Computed values

EAM (force field) run on Mo (R-3m) finished: atomic volume = 15.6 Å^3/atom; vs measured: Mo (Im-3m): volume = 15.58 Å³/atom (diffraction)
DFT (PBE) run on Li3AgCl4 (R-3m) finished: atomic volume = 18.5 Å^3/atom
DFT (PBEsol) run on Al2Ge2O7 (C2/c) finished: atomic volume = 11.6 Å^3/atom; vs measured: volume = 11.39 Å³/atom (diffraction)
DFT (PBEsol) run on SnSi2 (I4/mmm) finished: atomic volume = 18.9 Å^3/atom